First-principles data

## Sr3Zn6Sb2As4 in C2/m
DFT (PBEsol) results
energy of mixing from SrZn2Sb2 and SrZn2As2 in the P-3m1 structure: 10.89 meV/atom

## chromium nitride (CrN) in I4/mmm, N-site S (SN), 1 out of 16
DFT (PBE) results
lattice constant a: 2.961 Å
lattice constant c: 4.162 Å
mean distance from the doped site to its 6 nearest neighbours: 2.297 Å
change in volume per atom: 3.158 %

## C40 CrSi2
DFT (PBEsol) results
volume: 11.6 Å³/atom
experiment: volume = 12.02 Å³/atom (diffraction)

## (11-20) AlBNP surface in P3m1, 6.3 Å thick film
HSE06@PBE results
electron affinity: 3.02 eV

## titanium tantalum silicide (TiTaSi4) in Amm2, neutral vacancy on the Ti sublattice (VTi), 30-atom host supercell, chemical potentials taken from the elemental phases
r2SCAN meta-GGA results
formation energy: 2.03 eV

## strontium aluminum germanide (SrAlGe), thin film exposing the (11-20) face, about 11 Å thick, orientation given in the ordered crystal's axes, with gallium in place of the outermost aluminum
PBEsol+D3(BJ) results
density of states within about 0.2 eV of the Fermi level: 0.460 states/eV per atom

## (100) Ca2Sr2SiGe surface in Pmn21, 9.8 Å thick film
r²SCAN+rVV10 results
ionization potential: 3.00 eV

## Ba2ZrRuO6 in C2/m
DFT-LDA results
magnetic moment: 0.12 μB/atom